CAsON2S2F5 (P21/c): theory against experiment

Volume: calculated: r²SCAN 14.87 Å³/atom; rVV10 14.25 Å³/atom; HSE06+D3 14.76 Å³/atom; SevenNet-0+D3(BJ) (machine-learned potential) 14.14 Å³/atom; r²SCAN+rVV10 13.79 Å³/atom; vdW-DF 15.59 Å³/atom; r²SCAN+D3(BJ) 14.09 Å³/atom | lab: 14.87 Å³/atom (diffraction)